First-principles data

scheelite calcium tungstate
functional: HSEsol
bulk elastic modulus: 85 GPa
experimental value: bulk modulus 74 GPa (scheelite, powder, ADXRD in diamond-anvil cell)

VRu₂Ge (space group Fm-3m, cubic)
functional: rVV10
volume per atom: 14.0 Å3/atom

Mo₃Ni₂O₈ (space group P6₃mc, hexagonal)
functional: BEEF-vdW
unit-cell edge length a: 5.801 Å
cell parameter along the c axis: 10.036 Å
experimental value: a = 5.757, c = 9.88 Å (300 K, powder diffraction)

tetragonal red lead
functional: BLYP
computed min. direct gap: 1.09 eV